DFT results

* TiPt, (100) slab, about 9 Å thick, with Ni for the outermost Pt: DFT (PBEsol) computed band gap 0.00 eV
* SiO2, (001) slab, about 9 Å thick: HSEsol computed band gap 5.20 eV
* rock-salt GdN(110), 7.0 Å film: DFT (PBEsol) computed band gap 0.24 eV [experiment: GdN (Fm-3m): band gap 0.95 eV (film, 95 nm, optical absorption)]
* epsilon-Ti2N(001) (P4_2/mnm), 7.5 Å film: revPBE computed band gap 0.00 eV
* Lu2Si2O7 (C2/m), (110) surface, 15.8 Å film: DFT (PBEsol) computed band gap 4.10 eV [experiment: bulk Lu2Si2O7 (C2/m): optical gap 7.15 eV (10 K, exciton peak in synchrotron VUV luminescence excitation)]
* SnPtSe2S2, sheet: DFT (PBE) computed band gap 0.76 eV
* tetragonal SnS2(110) (I-42d), 13.6 Å film: MS2 computed band gap 1.95 eV [experiment: bulk SnS2 (P-3m1): band gap 2.2 eV (298 K, direct)]
* Hf4Se3STe4, freestanding sheet: hybrid DFT (HSE06) (remark: doubtful: the step to a band edge, which was taken from another method's bands, may not hold here) computed band gap 0.27 eV
* rhombohedral In2TeSe (R3m), freestanding sheet, 2 layers: PBE+D3(BJ) computed band gap 0.83 eV
* zinc-blende HgSe(110) (F-43m), 13.0 Å film: DFT (r2SCAN) computed band gap 0.52 eV [experiment: bulk HgSe (F-43m): band gap 0.0 eV (zero-gap material)]
* Pt, (111) film, about 9 Å thick, with Ru for the outermost Pt: DFT (PBE) computed band gap 0.00 eV
* rhombohedral Al2S3 (R-3c): hybrid DFT (HSE06) computed band gap 3.40 eV [experiment: Al2S3 (wurtzite): band gap 4.1 eV (298 K)]
* monoclinic CoNbO4(100) (C2/m), 17.3 Å film: hybrid DFT (HSE06) (remark: doubtful: the cells may differ in a second way, such as a distortion that only some of them made, so their differences needn't come from the stated change) computed band gap 2.59 eV
* orthorhombic CdHgS2(100) (Pca2_1), 3.6 Å film: r2SCAN+D3(BJ) computed band gap 1.72 eV
* monoclinic MgV2O6(010) (C2/m), 3.5 Å film: DFT (PBEsol) computed band gap 2.37 eV
* MgAg2Cd (Fm-3m), (110) surface, 7.0 Å film: DFT (r2SCAN) computed band gap 0.00 eV
* monoclinic Sn4S3Se (Pm): HSE06@PBE computed band gap 1.12 eV [experiment: SnS0.75Se0.25 (alloy, orthorhombic, Pnma): smallest direct gap 1.2 eV (film, UV-Vis transmission)]
* Sb8S6TeSe5 (Pm): DFT (r2SCAN) computed band gap 0.90 eV
* trigonal Sc2InAlN4(11-20) (P3m1), 5.2 Å film: HSEsol computed band gap 2.16 eV
* 4H-PbI2 (P6_3mc), freestanding sheet, 1 layer: r2SCAN+D3(BJ) computed band gap 2.97 eV [experiment: PbI2 (P63mc): optical gap 2.58 eV (nanostructure, 3 layers, 3 nm, 4 K, exciton photoluminescence peak wavelength)]
* Cs2PtC2 (P-3m1), (11-20) surface, 8.6 Å film: DFT (PBE) computed band gap 0.48 eV
* orthorhombic CdMg3Se2Te2 (Cmm2): DFT (r2SCAN) computed band gap 2.02 eV
* hexagonal HfSe2 (P6_3/mmc), freestanding sheet, 4 layers: LDA (VWN) (remark: doubtful: the gap is so narrow that the bands may be crossed or inverted) computed band gap 0.04 eV [experiment: bulk HfSe2 (phase not stated): band gap 1.13 eV (single crystal, 298 K, indirect, E perpendicular to c, optical transmission)]
* cubic K3RbNa4Te4 (P-43m): DFT (r2SCAN) computed band gap 2.57 eV